Crystal, Symmetry, System, Theory, Remark, Result, expt.
NiSi₂P₃, Imm2, +3% strain applied along the [001] axis, LAK, -, N(E) within ~0.2 eV of E_F 0.190 states/eV per atom, -
Ti₂Ir₂CoCuAl₂, P4̄m2, magnetic configuration: parallel, HSE06 hybrid DFT, -, N(E) within ~0.4 eV of E_F 0.390 states/eV per atom; spin polarisation of the electronic states near the Fermi level 33.11 %; largest atomic spin magnetic moment 1.700 μB, -
CoPd2Sb8, P-1, -, r2SCAN meta-GGA, -, N(E) within ~0.4 eV of E_F 0.400 states/eV per atom, -
UAu₂Si₂, I4/mmm, -, HSE06 hybrid DFT, -, calculated electronic band gap 0.00 eV, "band gap = 0 eV (a metal, no gap)"
BeZn₃SeTe₃, Amm2, -, GGA-PBEsol, -, electron effective mass 0.12 m_e, -
Sc₂Nb₂Fe₂SiGe₃, Cm, -1.5% equibiaxial strain in (100), PET-MAD-S 1.6 (machine-learned potential), -, atomic volume 15.5 Å3/atom, -
vanadium pentoxide, P1̄, -, GW (G0W0@r2SCAN), -, calculated electronic band gap 3.37 eV, V2O5 (Pmmn): band gap = 2.2 eV
Al₆NP₄As, P3m1, -, BEEF-vdW, -, compression modulus 86 GPa, -
Cu₂CrSiSe₄, Pmn2₁, -, r2SCAN meta-GGA, -, N(E) within ~0.4 eV of E_F 0.282 states/eV per atom; spin polarisation of the electronic states near the Fermi level 96.91 %; largest atomic spin magnetic moment 3.838 μB, -
MgMnPt₂N, P4/mmm, -, MACE-MPA-0 (machine-learned potential), not the ground state; without LO-TO splitting, highest phonon wavenumber at q = 0 (without LO–TO splitting) 553 1/cm, -
Ga₅AsSe₄, Immm, -, r2SCAN meta-GGA, -, atomic volume 20.0 Å3/atom, -
Sn₅S₂SeTe₂, R3̄m, -, PET-MAD-S 1.6 (machine-learned potential), -, second-order elastic constant C44 36.40 GPa; VRH Poisson's ratio 0.279; longitudinal wave speed c_L in a polycrystal 3.621 km s⁻¹; shear sound speed (polycrystalline) 2.005 km s⁻¹; Debye temperature (elastic) 218.4 K, -